crystal & symmetry & case & theory & remark & result & lab value \\
\hline
Y$_{3}$Zn$_{4}$Al$_{7}$ & C2/m & Hg$_{Zn}$ (9-fold site), substituted fraction x = 1/12 & r²SCAN & - & density of states within about 0.4 eV of the Fermi level 0.340 states/eV per atom & - \\
Sr$_{2}$Pd$_{4}$As$_{3}$ & I$\bar{4}$m2 & - & PET-OMAD-S (machine-learned potential) & - & lowest optical phonon at the zone centre (negative if imaginary) 58.56 cm⁻¹ & - \\
TaFe$_{4}$Al$_{3}$ & P4/mmm & - & r²SCAN & - & density of states within about 0.4 eV of the Fermi level 0.655 states/eV per atom; spin polarisation near the Fermi level -21.63 %; largest spin moment on one atom 2.048 μB & - \\
Ta$_{2}$CuAl$_{5}$ & P4/mmm & neutral V$_{Cu}$, supercell size: 32 atoms, reference: pure elements & PET-OMat-S (machine-learned potential) & - & defect formation energy 1.50 eV & - \\
orthorhombic magnesium silicon nitride & Pna2$_{1}$ & Re$_{Mg}$, 12.5% Re substitution & r²SCAN0 & doubtful & calculated widest gap near the Fermi level 2.863 eV & undoped MgSiN2 (Pna21): band gap = 5.6 eV (X-ray emission and absorption) \\
Hf$_{3}$Zr$_{3}$AuSb$_{2}$ & P$\bar{6}$2m & (10$\bar{1}$0)-oriented surface, film thickness 20.0 Å & r²SCAN+SOC & doubtful: it includes the strain energy of another functional's geometry & surface energy 1.77 J/m2 & - \\
Co$_{2}$Cu$_{2}$Al & I4/mmm & (0 0 1)-oriented surface, film thickness 14.2 Å & LDA & - & work function 4.89 eV & - \\
Pd$_{3}$Ni & P4/mmm & neutral Ni$_{Pd}$ (next to 4 Ni and 8 Pd), palladium-rich, 32 atoms/cell & PET-OMat-S (machine-learned potential) & - & defect formation energy 0.18 eV & - \\
corundum-type divanadium trioxide & R$\bar{3}$c & Fe$_{V}$, substituted fraction x = 1/16 & HSE & doubtful: it includes the strain energy of another functional's geometry & substitution energy 3.32 eV & - \\
GaB$_{4}$P$_{4}$Sb & I$\bar{4}$ & neutral H$_{i}$, supercell size: 30 atoms, reference: pure elements & N12 & doubtful: it includes the strain energy of another functional's geometry & defect formation energy 1.75 eV & - \\
Mg$_{3}$ZnAl$_{3}$ & P6$_{3}$/m & (0001)-oriented surface, film thickness 11.7 Å & r²SCAN & - & mean distance to the nearest neighbour 2.862 Å; distance between the film's outermost nuclei 9.788 Å; shortest distance between two atoms 2.831 Å & - \\
zirconium(IV) selenide & R$\bar{3}$m & sheet, 4-layer-thick film & vdW-DF-cx & - & calculated smallest direct gap 1.077 eV & bulk ZrSe2 (P-3m1): smallest direct gap = 1.61 eV \\